Computed values

Li₂SO₄·H₂O in P2₁ was studied in r2SCAN+rVV10, where its cohesive energy equals 4.30 eV per atom.
Measurements on Sr3(PO4)2 (R-3m) find a formation enthalpy of -985.4 kcal/mol (298 K). Within PBE0, α-Sr3(PO4)2 in R-3m is found to have a formation energy of -3.03 eV per atom.
Within RPBE, sursassite Mn₂Al₃Si₃O₁₁(OH)₃ is found to have a formation energy of -2.14 eV per atom.
Experimentally, LiZnP (F-43m) has a band gap of 2.04 eV (direct). LiZnP in F-43m was studied in vdW-DF2, where its theoretical band gap equals 0.97 eV.
sodium trihydrogen selenite in P2₁/c was studied in optB86b-vdW, where its volume equals 11.7 Å³ per atom.
As measured, LiGaO2 (Pna21) has a band gap of 5.6 eV (orthorhombic). Within G0W0 and the Bethe-Salpeter equation, for the lowest exciton, which may be dark or indirect, LiGaO2 in Pna21 (on the r2SCAN structure) is found to have a theoretical optical gap of 5.72 eV.
Within HSE06+D3, silver orthophosphate in P4̄3n is found to have a theoretical band gap of 1.79 eV.
Within vdW-DF3-opt2, orthorhombic palladium monogermanide is found to have a formation energy of -0.46 eV per atom.
Experiment gives Mg2Cu (Fddd) a volume of 18.22 Å³/atom (diffraction). Within PET-MAD (a learned potential that was trained on r2SCAN), at its own relaxed structure and not DFT's, Mg₂Cu in Fddd is found to have a volume of 17.7 Å³ per atom.
iridium triantimonide in Im3̄ was studied in DFT-HSE06, where its theoretical band gap equals 0.74 eV.
In experiments on Zn2MoO4(SeO3) (P21), the volume is 13.87 Å³/atom (293 K, diffraction). Zn₂MoO₄(SeO₃) in P2₁ was studied in optB88-vdW, where its volume equals 14.1 Å³ per atom.
In experiments on Sb2Se3 (Pnma), the band gap is 1.2 eV (300 K). orthorhombic antimony triselenide (at the r2SCAN+rVV10 geometry) was studied in HSE06, changed by as much as spin-orbit coupling changes the semilocal one, where its theoretical band gap equals 1.31 eV.
In the lab, ZnSe (F-43m) shows a bulk modulus of 60 GPa (zincblende). zinc-blende ZnSe in F-43m was studied in vdW-DF-cx, where its bulk modulus equals 62 GPa.
When Li2CdGeS4 (Pmn21) is measured, the band gap is 3.15 eV. Li2CdGeS4 in Pmn21 (on the r2SCAN structure) was studied in DFT-HSE06, where its theoretical band gap equals 3.46 eV.
Within optB88-vdW, MoF5 in C2/m is found to have a magnetic moment of 0.00 μB per atom.
delafossite copper indium oxide was studied in HSE06+D3 (remark: the highest of several in any direction), where its LO phonon at Γ equals 744 cm⁻¹.
In the lab, C (P63/mmc) shows a = 2.47, c = 6.724 Å (2H graphite, X-ray powder diffraction). Within HSEsol, graphite (carbon) in P6₃/mmc is found to have a lattice constant a of 2.444 Å and a lattice constant c of 7.257 Å.
K3CdB5O10 in P21/c was studied in DFT-r2SCAN, where its cohesive energy equals 5.72 eV per atom.
In experiments on BaTiO3 (P4mm), the band gap is 3.3 eV (perovskite, approximate). tetragonal BTO in P4mm (geometry optimized with r2SCAN) was studied in CAM-B3LYP, where its theoretical band gap equals 6.40 eV.
Experimentally, Sc2Co (I4/mcm) has a formation enthalpy of -80.09 kJ/mol, or -0.2767 eV/atom (powder, direct synthesis calorimetry). Sc₂Co in I4/mcm was studied in HSEsol, where its formation energy equals -0.09 eV per atom.
Within B3LYP, D023 HfAl3 in I4/mmm is found to have a volume of 17.4 Å³ per atom.
full-Heusler Rh₂MnSn (geometry optimized with r2SCAN) was studied in RPA (remark: from α-Mn and white Sn), where its formation energy equals -0.64 eV per atom.
Experiment gives AgBr (Fm-3m) a = 5.77 Å (fcc). Within r2SCAN+D4, B1 silver bromide is found to have a lattice constant a of 5.753 Å.
Measurements on ZnGa2O4 (Fd-3m) find a highest zone-centre phonon of 706 cm⁻¹ (powder, Raman). Within r2SCANh, spinel ZnGa2O4 in Fd-3m (remark: without LO-TO splitting) is found to have a highest zone-center phonon of 725 cm⁻¹.